[r²SCAN] GeC (germanium carbide) (R3m): cell volume per atom = 11.9 Å³/atom
[rev-vdW-DF2] SnCl3Br (Pmn21), 2 GPa: cell volume per atom = 27.9 Å³/atom
[HSE] KIrO2 (P-3m1): cell volume per atom = 13.3 Å³/atom
[GGA-PBEsol] Mg2PbCl6 (P-31m), (0001) in-plane biaxial strain of +3%: cell volume per atom = 25.2 Å³/atom
[r²SCAN] PtTiGeSi (P4mm): cell volume per atom = 15.3 Å³/atom
[r²SCAN] Na2AlH5 (P4/mmm), (110) in-plane biaxial strain of +2.4%: cell volume per atom = 12.2 Å³/atom
[r²SCAN] MgY2Ni9 (R3m), (10-10) in-plane biaxial strain of -1.5% (remark: doubtful): cell volume per atom = 13.4 Å³/atom
[LDA] anti-CdI2-type ditantalum carbide: cell volume per atom = 13.3 Å³/atom [measured: volume = 13.77 Å³/atom (293 K, diffraction)]
[GGA-PBEsol] MgCdRh8Zn4Si2 (I4/mmm): cell volume per atom = 13.4 Å³/atom
[PET-OMat-S (machine-learned potential)] Mn2CoIn (F-43m), (001) in-plane biaxial strain of +1.2%: cell volume per atom = 14.5 Å³/atom
[HSE] Ta5Mn4Co (P4/mmm): cell volume per atom = 14.2 Å³/atom
[r2SCAN+rVV10] CoSe2 (cobalt diselenide) (C2/m), 6 GPa: cell volume per atom = 16.1 Å³/atom [measured: CoSe2 (Pa-3) at ambient pressure: volume = 16.76 Å³/atom (diffraction)]
[PET-MAD-S 1.6 (machine-learned potential)] HfTiP (P-62m), uniaxially strained by +1% along [11-20]: cell volume per atom = 16.1 Å³/atom
[GGA-PBEsol] U2Fe3Si (P63/mmc): cell volume per atom = 13.6 Å³/atom
[GGA-PBEsol] Hf4NiAs (P4/mcc): cell volume per atom = 18.1 Å³/atom
[MACE-MPA-0+D3(BJ) (machine-learned potential)] Ba4Sr3MgGe4 (Pm): cell volume per atom = 33.1 Å³/atom